Calculations on NiAl2ZrN4 (C2/m, No. 12) with DFT (r2SCAN) yield a mass per unit volume of 5.05 g cm⁻³, a formation energy with respect to competing phases of 93 meV/atom and a cohesion energy of 5.84 eV per atom. Calculations on HgTiO3 (R-3, No. 148) with r2SCAN+U yield an atomic volume of 12.4 Å3/atom. With DFT (r2SCAN), we obtain for Ba3MgTe4 (P2/m) a mass per unit volume of 4.67 g cm⁻³, a formation energy with respect to competing phases of 54 meV/atom and a cohesion energy of 3.91 eV per atom. Calculations on chalcopyrite MgSnAs2 with r2SCAN+rVV10 yield an atomic volume of 27.3 Å3/atom. With r2SCAN+rVV10, we obtain for YZr2Te3 (Amm2) a heat of formation of -1.20 eV per atom. Calculations on Ni2Zr(CN2)N2 (C2/m, No. 12) with r2SCAN+rVV10 (remark: the magnetic order is undecided) yield a maximum local magnetic moment of 1.22 μ_B and a saturation magnetization of 0.00 T. As measured, MgSi2B12 (Pnma) has a volume of 9.35 Å³/atom (diffraction). Calculations on MgSi2B12 (Cmc2_1, No. 36) with DFT (r2SCAN) yield an atomic volume of 9.4 Å3/atom. Calculations on Fe3CoSi4 (R3, No. 146) with DFT (r2SCAN) yield a mass per unit volume of 6.52 g cm⁻³, a formation energy with respect to competing phases of -2 meV/atom, a cohesion energy of 5.01 eV per atom and a total DOS at the Fermi energy of 0.40 per eV per atom. With DFT (r2SCAN), we obtain for Ti3Ta4W3B8C4N2 (P-6m2, No. 187) a B0 of 319 GPa. With DFT (r2SCAN), we obtain for Na2Cd2OTe2 (P6_3/mmc, No. 194) a magnetic moment of 0.00 Bohr magnetons per atom. Calculations on ZnTiSb2O6 (P-1, No. 2) with r2SCAN+rVV10 yield a mass per unit volume of 5.57 g cm⁻³, a formation energy with respect to competing phases of 13 meV/atom and a cohesion energy of 5.00 eV per atom. With DFT (r2SCAN), we obtain for CsMn2SbBr2 (P-42m) a heat of formation of -1.03 eV per atom. Calculations on Er(OH)Se (P2_1/m, No. 11) with r2SCAN+rVV10 yield a mass per unit volume of 6.17 g cm⁻³ and a formation energy with respect to competing phases of 57 meV/atom. Calculations on the (21-31) surface plane of Be5B12 (R3m, No. 160) with DFT (r2SCAN) yield a γ_surf of 1.89 J/m^2. With DFT (r2SCAN), we obtain for the (010) surface of CsK2LiGe2Si2 (Pnma) a γ_surf of 0.34 J/m^2. Calculations on NbCr4C3 (R-3m, No. 166) with DFT (r2SCAN) yield a B0 of 139 GPa.